First-principles data

Calculations on orthorhombic BFS [Pnnm] with HSE06+D3 yield a volume of 13.2 Å³/atom.

With r²SCAN+rVV10, we obtain for hexagonal ClHfK2Te2 [P6_3/mmc] a volume of 29.8 Å³/atom.

With DFT (r2SCAN), we obtain for CaGeN2 [Pca21] a volume of 13.5 Å³/atom.

With DFT (r2SCAN), we obtain for CaDyTiTaO4N2 [Pc] a volume of 11.8 Å³/atom.

With DFT (r2SCAN), we obtain for orthorhombic Nb2Si6V [C222] a volume of 13.9 Å³/atom.

Calculations on monoclinic MoO6Y2 with DFT (r2SCAN) yield a volume of 12.8 Å³/atom. In the lab, MoO6Y2 (C2/c) shows a volume of 12.70 Å³/atom (diffraction).

With DFT (r2SCAN), we obtain for orthorhombic metallic silver [Cmcm] a volume of 17.5 Å³/atom. Experimentally, Ag (Fm-3m) has a volume of 17.05 Å³/atom (293 K, diffraction).

Calculations on triclinic As6CoOs2 [P-1] with DFT (r2SCAN) yield a volume of 16.5 Å³/atom.

With DFT (r2SCAN), we obtain for triclinic PbC2NH8I2Br [P1] a volume of 17.9 Å³/atom.

Calculations on monoclinic NdO4Sr3 [P2/c] with r²SCAN+rVV10 yield a volume of 16.6 Å³/atom.

Calculations on tetragonal BaISi [I4_1/a] with DFT (r2SCAN) yield a volume of 40.1 Å³/atom.

Calculations on trigonal Ba2CO7Sc2 [P-3m1] with DFT (r2SCAN) yield a volume of 14.8 Å³/atom.

With r²SCAN+U, we obtain for MgMnO3 ilmenite a volume of 9.7 Å³/atom.

Calculations on Hg3S2O7 [P1] with rev-vdW-DF2 yield a volume of 18.2 Å³/atom.

Calculations on tetragonal AlLa3O5 [P4/mmm] with DFT (r2SCAN) yield a volume of 13.8 Å³/atom.

Calculations on tetragonal SeSnTe2Tl4 [I4/mcm] with r²SCAN+rVV10 yield a volume of 30.3 Å³/atom.

Calculations on cubic FeIr [Pm-3m] with DFT (r2SCAN) yield a volume of 13.3 Å³/atom.

Calculations on cubic Ba2HfO6Ta [Fm-3m] with r²SCAN+rVV10 yield a volume of 14.0 Å³/atom.

Calculations on trigonal AlBe3N7Ti4 [P3m1] with DFT (PBEsol) yield a volume of 8.6 Å³/atom.

With r²SCAN+U, we obtain for monoclinic Ca3LaO12TaV2W [P2_1] a volume of 12.0 Å³/atom.

With DFT (r2SCAN), we obtain for triclinic AgCu3P8 [P1] a volume of 16.8 Å³/atom.

With DFT (r2SCAN), we obtain for tetragonal O6Ta2Ti [P4_2/mnm] a volume of 11.6 Å³/atom.

With DFT (r2SCAN), we obtain for tetragonal MoNTa [P4/nmm] a volume of 12.4 Å³/atom. In experiments on it, the volume is 12.34 Å³/atom (diffraction).

With DFT (r2SCAN), we obtain for Na3Li8Er3O10 [C2/c] a volume of 10.5 Å³/atom.

With vdW-DF3-opt2, we obtain for monoclinic tantalum trisulphide [P2_1/m] a volume of 18.5 Å³/atom. Experimentally, TaS3 (P21/m) has a volume of 18.56 Å³/atom (diffraction).

With DFT (r2SCAN), we obtain for SrZrN2 [R-3m] a volume of 14.6 Å³/atom.

Calculations on tetragonal GeHf3O12Ti2 [I4_1/a] with DFT (r2SCAN) yield a volume of 10.5 Å³/atom.

With DFT (r2SCAN), we obtain for trigonal Hf2O [P-31m] a volume of 15.3 Å³/atom.

Calculations on tetragonal GeO6TiV [P-42_1m] with r²SCAN+U yield a volume of 9.9 Å³/atom.

Calculations on rhombohedral B18Sc3Ta5 [R32] with DFT (r2SCAN) yield a volume of 9.5 Å³/atom.

Calculations on orthorhombic BNZr2 [Cmcm] with DFT (r2SCAN) yield a volume of 12.9 Å³/atom.

Calculations on KTlMoO4 [C2/m] with r²SCAN+rVV10 yield a volume of 18.2 Å³/atom.